Computed values

Crystal & Space group & Case & Theory & Remark & Result & measured \\
\hline
ordered In$_{0.5}$Ga$_{0.5}$N & P3m1, no. 156 & +1% isotropic strain within the (0001) plane & GFN1-xTB (tight binding) & without LO-TO splitting & highest Γ-point phonon frequency 461 1/cm & - \\
GaBAs$_2$ & P$\bar{4}$m2, no. 115 & - & PBE & - & crystallographic density D$_x$ 5.175 g cm⁻³; mean nearest-neighbour distance 2.236 Å; cell parameter a 3.692 Å; length of lattice vector c 5.423 Å; average distance from the B site to its 4 nearest neighbors 2.175 Å & - \\
BN & P-6m2 & - & HSE06 & - & calculated bandgap energy 5.7 eV & optical gap 6.04 eV (deep-UV cryogenic micro-photoluminescence of the exciton) \\
MoSiC$_2$ & R3m, no. 160 & - & PET-MAD-S 1.6 (machine-learned potential) & - & average volume per atom 12 Å³/atom & - \\
PbCdSSe & R3m & +3% biaxial strain in the (0001) plane & LAK & - & hole conductivity effective mass (directional harmonic mean) 0.632 m_e & - \\
Hf3Al3C5 & P63/mmc & +0.5% biaxial strain in the (0001) plane & r2SCAN & - & calculated bandgap energy 0.0 eV & - \\
Ni$_2$Cu$_3$Al$_3$ & P4mm, no. 99 & under 5 GPa pressure & BLYP & - & DOS within ~0.2 eV of E$_F$ 0.379 states/eV per atom & - \\
rock-salt ZrN & Fm$\bar{3}$m, no. 225 & - & PBEsol+SOC & - & DOS within ~0.2 eV of E$_F$ 0.332 states/eV per atom; average electron speed at the Fermi level 10.21 10⁵ m/s & - \\
Ru$_8$Fe$_4$B & Fd$\bar{3}$m, no. 227 & - & PBE & - & largest single-site spin moment (m$_{max}$) 0.080 Bohr magnetons & - \\
In3GaP3Sb & Pm & - & PET-MAD-S 1.6 (machine-learned potential) & - & lowest zone-center optical phonon frequency (negative if imaginary) 40.55 1/cm & - \\
L10 PtZn & P4/mmm & -1.2% biaxial strain in the (001) plane & PBE & - & DOS within ~0.2 eV of E$_F$ 0.240 states/eV per atom; average electron speed at the Fermi level 11.03 10⁵ m/s; strain energy 2.047 meV per atom; mean biaxial stress (tension positive) -1.864 GPa & - \\
IrIn$_6$Si$_2$O$_8$ & Fm$\bar{3}$m, no. 225 & - & SevenNet-0 (machine-learned potential) & - & lowest zone-center optical phonon frequency (negative if imaginary) -25.37 1/cm & - \\
FePt$_3$ & P4/mmm, no. 123 & +2.25% biaxial strain in (001), no Poisson relaxation & CHGNet 0.3.0 (machine-learned potential) & - & strain energy 16.63 meV per atom; mean biaxial stress (tension positive) 7.365 GPa & - \\
HfSnO$_4$ & P$\bar{4}$m2, no. 115 & under 5 GPa pressure & WC & - & calculated direct band gap 2.179 eV & - \\
Nb$_2$CGa MAX phase & P6$_3$/mmc, no. 194 & - & r2SCAN & - & crystallographic density D$_x$ 7.696 g cm⁻³; mean nearest-neighbour distance 2.344 Å; cell parameter a 3.137 Å; length of lattice vector c 13.55 Å; average distance from the Ga site to its 12 nearest neighbors 2.980 Å & density 7.73 g/cm³, a = 3.13, c = 13.56 Å \\
CuIn2AsS2 & I-4m2 & - & PBE+D3(BJ) & doubtful: differences from other cells or methods may come from unequal k-meshes, smearings or other settings & lowest zone-center optical phonon frequency (negative if imaginary) 42.52 1/cm & - \\
TiGeN$_2$O & Cm, no. 8 & +4.5% shear, axes [001] and [010] & r2SCAN & - & hole conductivity effective mass (directional harmonic mean) 1.368 m_e; strain energy 2.491 meV per atom; shearing stress 1.266 GPa & - \\
Co$_6$TaGeSi & P$\bar{6}$, no. 174 & - & LDA & - & DOS within ~0.2 eV of E$_F$ 1.199 states/eV per atom; DOS spin polarization near E$_F$ -10.16 %; largest single-site spin moment (m$_{max}$) 0.292 Bohr magnetons & - \\
NaGaTe2 & I4/mcm & keeping the NaInTe2 lattice & PBE & - & calculated bandgap energy 0.2 eV & - \\
Al3SbAs2 & P3m1 & - & PBE & - & calculated direct band gap 0.592 eV & - \\
NiFe & Pm$\bar{3}$m, no. 221 & - & PBE & - & crystallographic density D$_x$ 8.184 g cm⁻³; mean nearest-neighbour distance 2.471 Å; cell parameter a 2.854 Å; minimum nearest-neighbour distance for Ni 2.471 Å & NiFe (tetrataenite, P4/mmm): density 8.275 g/cm³ (calculated from cell) \\
cubic perovskite BaMoO3 & Pm-3m & - & PBEsol & - & DOS within ~0.2 eV of E$_F$ 0.368 states/eV per atom & - \\
TiMoCo$_2$Si$_2$ & Pmc2$_1$, no. 26 & under 4 GPa pressure & PBEsol & - & maximum first-shell bond length around molybdenum 2.837 Å; dilatation ΔV/V -1.647 % & - \\
W$_2$MoO$_9$ & Cmmm, no. 65 & -1.5% [010] uniaxial strain & PET-OMAD-S (machine-learned potential) & - & average volume per atom 15 Å³/atom & - \\
ordered Ge$_{0.25}$Si$_{0.75}$O$_2$ & P321, no. 150 & +2% isotropic strain within the (0001) plane & MACE-MPA-0+D3(BJ) (machine-learned potential) & - & strain energy 2.711 meV per atom; mean biaxial stress (tension positive) 1.272 GPa & - \\
cubic BSb & - & - & r2SCAN & - & effective mass of electrons 0.33 m_e & - \\
SnAsSe$_3$ & - & freestanding sheet, uniaxially strained in-plane by +2.4%, normal to a shortest lattice vector & PBEsol & - & calculated direct band gap 0.704 eV & - \\
ordered Ge$_{0.5}$Si$_{0.5}$O$_2$ & P2, no. 3 & - & r2SCAN & doubtful & hole conductivity effective mass (directional harmonic mean) 4.886 m_e & - \\
Pt$_4$Bi$_7$Sb & R3, no. 146 & - & r2SCAN & - & DOS within ~0.4 eV of E$_F$ 0.336 states/eV per atom & - \\
ScPO$_4$ & I$\bar{4}$, no. 82 & fixed AlPO$_4$ cell & PBEsol & without LO-TO splitting & highest Γ-point phonon frequency 1005 1/cm & - \\
GdCo$_3$Si$_2$ & Imma, no. 74 & - & PBE+U & - & average volume per atom 14 Å³/atom & - \\
Ba$_2$Mn$_3$As$_2$O$_2$ & I$\bar{4}$m2, no. 119 & -1% [110] uniaxial strain & PBEsol & - & average volume per atom 18 Å³/atom & - \\